Compound & Space group & Case & experiment & Functional & Remark & Result \\
\hline
CdNiFe₄O₈ & R3m, no. 160 & ion: Cu, by: interstitial, directions: 1 & - & r2SCAN+U (on a learned potential's structures, which DFT didn't relax again where its forces were small, with any size correction from that potential's own relaxations) & here with no correction for the supercell's size & migration barrier for interstitial Cu along the easiest path 0.678 eV \\
LaCd₃As₃ & Cmcm, no. 63 & elements: metals & - & r2SCAN meta-GGA & - & energy of the cheapest swap of two unlike atoms 1.64 eV \\
Ba₅SnTa₃₆O₉₆ & C2, no. 5 & - & - & r2SCAN meta-GGA & - & net moment 0.00 μB per atom \\
NiAuIn4 & P4/mmm & - & - & r2SCAN meta-GGA & - & volume 21.4 Å³ per atom \\
Sc₂Al & P6₃/mmc, no. 194 & - & - & r2SCAN meta-GGA & - & mean energy of a set of vacancies 1.70 eV \\
Mg₃Al₄Mo(HPO₄)₄(PO₄)₄·8H₂O & P1, no. 1 & - & - & PBE0 & the magnetic order is undecided & net moment 0.05 μB per atom \\
AgMg₂InS₄ & Cm, no. 8 & - & - & DD-RSH-CAM with spin-orbit coupling & - & theoretical excess of the least direct gap over the band gap by DD-RSH-CAM 0.01 eV \\
CuGePS & R3m, no. 160 & - & - & r2SCAN meta-GGA & - & energy of formation -0.29 eV per atom \\
Al5C3N & P63/mmc & - & Al5C3N (alloy, P63/mmc): band gap 2.2 eV & HSE06 hybrid DFT & - & theoretical band gap 2.31 eV \\
stannite-type copper magnesium tin sulfide & - & - & - & an optimally tuned hybrid (PBE-based) & - & tuned share of exact exchange at short range 24.4 %; spread of the Wannier function that it's tuned on 3.64 Å² \\
FeCo₃B₄ & Pm, no. 6 & - & - & r2SCAN meta-GGA & - & shear modulus 157 GPa; Young's modulus 399 GPa \\
orthorhombic molybdic anhydride & - & element: O & - & r2SCAN+U & - & energy of a vacancy of O in a face 2.64 eV \\
Co₁₉Si₈B₄ & C2, no. 5 & anion: Si & - & r2SCAN meta-GGA & - & energy of hydrolysis to SiH4 -0.75 eV per H₂O \\
chalcopyrite BeSiAs₂ & I-42d, no. 122 & - & - & r2SCAN, without spin-orbit coupling, over all directions & - & mean electron mass 0.34 electron masses \\
Fe₃Co₄Ga & P4/mmm, no. 123 & - & - & r2SCAN meta-GGA & - & energy of formation -0.24 eV per atom \\
cubic diindium trioxide & - & point defect Geᵢ & - & the study of a defect (r2SCAN, against HSE06's band edges) & - & defect's formation energy in mid-gap, under the growth that favours it 0.25 eV; interstitial's formation energy in mid-gap, from its element 0.25 eV \\
La₂BiTe & I4₁/amd, no. 141 & - & - & r2SCAN+rVV10 & 96% if the elements aren't told apart & share of the equilibrium shape on its main form of face 63 % \\
ZnZr₈N₄ & I4/m, no. 87 & - & - & r2SCAN meta-GGA & - & density 6.71 g/cm³; energy above competing phases 75 meV/atom; cohesive energy 6.34 eV/atom; states at Fermi level 0.59 per eV per atom \\
ordered LiTa₀.₁₂₅Nb₀.₈₇₅O₃ & R3, no. 146 & point defect Y_Ta & - & the study of a defect (r2SCAN, along one configuration coordinate) & - & width of the defect's emission band at half its height, at 300 K 0.90 eV; defect's Huang-Rhys factor 124.7 \\
B1 magnesium monoxide & - & ion: Li, by: interstitial, directions: 1 & - & a search for hops corrected in HSE06 (with a learned potential, which alone relaxed some or all structures) & - & migration barrier for interstitial Li along the easiest path, by HSE06 1.48 eV \\
CaLa₂Rh₄Ge₃ & P-4m2, no. 115 & - & - & r2SCAN meta-GGA & - & volume 19.6 Å³ per atom \\
(114)-oriented Er₃Cu₄Ge₄ surface & Immm, no. 71 & - & - & r2SCAN meta-GGA & - & surface energy 1.45 J/m² \\
PrPt2In6Sn & I4/mmm & (105) surface & - & RPBE & - & work function 3.73 eV \\
(100)-oriented Ca₃Cu₃Ga₈ surface & Immm, no. 71 & - & - & r2SCAN meta-GGA & - & work function 3.92 eV \\
Bi2WO6 & Aea2 & - & Bi2WO6 (Pca21): density 9.5 g/cm³ & r2SCAN+rVV10 & - & density 9.44 g/cm³; energy above competing phases -49 meV/atom; cohesive energy 5.27 eV/atom \\
Ni15ZnGe4 & P4/mmm & - & - & r2SCAN meta-GGA & the magnetic order is undecided & net moment 0.13 μB per atom \\
(011)-oriented Ba₂Ge surface & Pnma, no. 62 & - & - & r2SCAN meta-GGA & - & surface energy 0.49 J/m² \\
(112)-oriented FeCoP surface & Pnma, no. 62 & slab: large & - & r2SCAN meta-GGA & - & adsorption energy of N by r2SCAN -0.23 eV \\
CaZnSn & P63/mmc & (0001) surface & - & r2SCAN meta-GGA & - & work function 1.98 eV \\
MgZn2Te3 & Cc & interstitial Si & - & r2SCAN+rVV10 & - & binding energy of one added Si atom -3.22 eV; volume that one added Si atom takes up 24.1 Å³; change of the cell's net moment with one Si atom added 0.00 μB \\
Sm₂Au₂Hg & P4/mbm, no. 127 & - & - & r2SCAN+rVV10 & - & elongation of the equilibrium shape 1; flatness of the equilibrium shape 1.03; share of the equilibrium shape on its main form of face 35 %; mean surface energy of the equilibrium shape 1.19 J/m²; formation energy of a 5 nm particle -0.602 eV per atom; sphericity of the equilibrium shape 0.96 \\
(111)-oriented PbTe₂ surface & I4/mcm, no. 140 & - & - & r2SCAN+rVV10 & - & surface energy 0.38 J/m² \\